First-principles data

## LiPF6 in Fm-3m
LDA results
volume: 11.3 Å³/atom

## N₃YZr₂ in I4/mmm, #139
MACE-MPA-0 (machine-learned potential) results
volume: 13.0 Å³/atom

## C₄O₆ in P2₁/c, #14
r2SCAN+D3(BJ) results
volume: 11.1 Å³/atom

## NTi₃Zn in P6₃/mmc, #194
HSE06 results
volume: 13.6 Å³/atom

## HfTe in P6₃mc, #186
r2SCAN results
volume: 27.7 Å³/atom

## AsC₂SiTa₄ in P-6m2, #187
PET-OMat-S (machine-learned potential) results
volume: 14.1 Å³/atom

## SiSn in Pmm2, #25
r2SCAN results
volume: 27.1 Å³/atom

## CoSn₂ (cobalt distannide) in I4/mcm, #140, +3% uniaxial strain along [110]
LDA results
volume: 17.6 Å³/atom
observed: unstrained CoSn2 (I4/mcm): volume = 18.42 Å³/atom (diffraction)

## Ba2ZnTe2F2 in P-4m2
SevenNet-0 (machine-learned potential) results
volume: 27.5 Å³/atom

## AgSb₂Ti₆ in P-62m, #189
PBEsol results
volume: 17.9 Å³/atom

## Cu₂GaMn in Fm-3m, #225
PET-OMat-S (machine-learned potential) results
volume: 13.1 Å³/atom

## BaTiO3 in R-3
LDA results
volume: 13.7 Å³/atom
observed: BaTiO3 (R3m): volume = 12.83 Å³/atom (diffraction)

## Hf₄InRh in P4/mmm, #123, -2.4% biaxial strain in the (001) plane
r2SCAN results
volume: 20.2 Å³/atom

## CaSe₄SnTl₂ in I-42m, #121
BEEF-vdW results
volume: 31.3 Å³/atom

## CoMgSb in F-43m, #216
r2SCAN-L results
volume: 18.1 Å³/atom

## Mg3CdZn4Te8 in P3m1
r2SCAN results
volume: 31.3 Å³/atom

## Cd2SeTe in I-42d
r2SCAN results
volume: 31.9 Å³/atom

## Rb2ZrCl6 in R-3, +3.6% biaxial strain in the (11-20) plane
r2SCAN+D3(BJ)-ATM results
volume: 30.2 Å³/atom
observed: unstrained Rb2ZrCl6 (Fm-3m): volume = 29.29 Å³/atom (diffraction)

## C₃Nb₄Ta₂ in P-3m1, #164
vdW-DF3-opt1 results
volume: 13.8 Å³/atom

## CuSi₂Zr₆ in P-62m, #189
r2SCAN results
volume: 19.6 Å³/atom

## C₂GeSn in Cmmm, #65
r2SCAN+D3(BJ) results
volume: 14.5 Å³/atom

## GaGeMn in Fmmm, #69
HSE12s results
remark: doubtful
volume: 18.3 Å³/atom

## BaCaAg2P2 in P-3m1
PBEsol results
volume: 22.4 Å³/atom

## CsH₂K₄RbTe₂ in I4/mmm, #139, -4.5% uniaxial strain along [110]
AM05 results
volume: 32.3 Å³/atom